We ran PET-OMAD-S (machine-learned potential) on HfMoN2 (space group C2/m) (remark: without LO-TO splitting) and found that its highest-frequency Γ mode without LO–TO splitting is 603 cm-1.

When a two-dimensional crystal of MoS2 is calculated with PET-MAD-S 1.6 (machine-learned potential) (remark: without LO-TO splitting), the highest-frequency Γ mode without LO–TO splitting is 435 cm-1.

When half-Heusler TiCoAs (at 10 gigapascals) is calculated with GGA-PBE (remark: without LO-TO splitting), the highest-frequency Γ mode without LO–TO splitting is 308 cm-1.

We ran r2SCAN+D3(BJ) on ZrSnSe4 (space group P-3m1) (on the lattice of ZrSnS4) (remark: without LO-TO splitting) and found that its highest-frequency Γ mode without LO–TO splitting is 286 cm-1.

When ordered Zn0.5Hg0.5I2 (space group No. 115) ([100] axis strained uniaxially by -1.6%) is calculated with PBE+D3(BJ) (remark: without LO-TO splitting), the highest-frequency Γ mode without LO–TO splitting is 198 cm-1.

When Ag2CrO4 (space group No. 63) is calculated with r²SCAN (remark: without LO-TO splitting), the highest-frequency Γ mode without LO–TO splitting is 883 cm-1.

We ran PET-OMat-S (machine-learned potential) on Y2ScNb (space group No. 25) (remark: without LO-TO splitting) and found that its highest-frequency Γ mode without LO–TO splitting is 185 cm-1.

Measurements on Te (P3221) find a highest zone-centre phonon of 142 cm⁻¹ (crystalline tellurium, Raman scattering). We ran rev-vdW-DF2 on trigonal Te (space group No. 154) (remark: without LO-TO splitting) and found that its highest-frequency Γ mode without LO–TO splitting is 122 cm-1.